HSE06 hybrid DFT run on β-yttrium disilicate, temperature: 300 finished: BTE-predicted c-direction phonon thermal conductivity κph at 300 K in HSE06 = 9.54 W/(m K); vs observed: thermal conductivity = 6.3 W/(m K) (polycrystal, 295 K, steady-state thermoreflectance)
HSE06 hybrid DFT run on ZnBeSi2N4 [I-4, No. 82], temperature: 300, grain: 1 finished: BTE-predicted c-direction phonon thermal conductivity κph at 300 K in HSE06 = 62.19 W/(m K)
HSE06 hybrid DFT run on ordered Mg0.5Hg0.5S [P-4m2, No. 115], temperature: 300 finished: BTE-predicted c-direction phonon thermal conductivity κph at 300 K in HSE06 = 2.25 W/(m K)
HSE06 hybrid DFT run on O3-NaScO2, temperature: 300 finished: BTE-predicted c-direction phonon thermal conductivity κph at 300 K in HSE06 = 6.59 W/(m K)
HSE06 hybrid DFT run on Mg2HgS3 [Fdd2, No. 43], temperature: 300 finished: BTE-predicted c-direction phonon thermal conductivity κph at 300 K in HSE06 = 2.49 W/(m K)
HSE06 hybrid DFT run on Ba2V2Te2O11 [P21/m, No. 11], temperature: 300 finished: BTE-predicted c-direction phonon thermal conductivity κph at 300 K in HSE06 = 0.75 W/(m K)
HSE06 hybrid DFT run on LaMoO4 [P21/c, No. 14], temperature: 300, grain: 20 finished: BTE-predicted c-direction phonon thermal conductivity κph at 300 K in HSE06 = 2.27 W/(m K)
HSE06 hybrid DFT run on benitoite-type BaTiSi3O9, temperature: 300 finished: BTE-predicted c-direction phonon thermal conductivity κph at 300 K in HSE06 = 4.38 W/(m K)
HSE06 hybrid DFT run on CdInPSe [R3m, No. 160], temperature: 300 finished: BTE-predicted c-direction phonon thermal conductivity κph at 300 K in HSE06 = 11.17 W/(m K)
HSE06 hybrid DFT run on ordered Mg0.2Hg0.8Te [I-4, No. 82], temperature: 300 finished: BTE-predicted c-direction phonon thermal conductivity κph at 300 K in HSE06 = 0.96 W/(m K)
HSE06 hybrid DFT run on Ga4GeAs2Te [I-42m, No. 121], temperature: 300 finished: BTE-predicted c-direction phonon thermal conductivity κph at 300 K in HSE06 = 14.88 W/(m K)
HSE06 hybrid DFT run on CuPt2Se4 [P2/m, No. 10], temperature: 300 finished: BTE-predicted c-direction phonon thermal conductivity κph at 300 K in HSE06 = 5.33 W/(m K)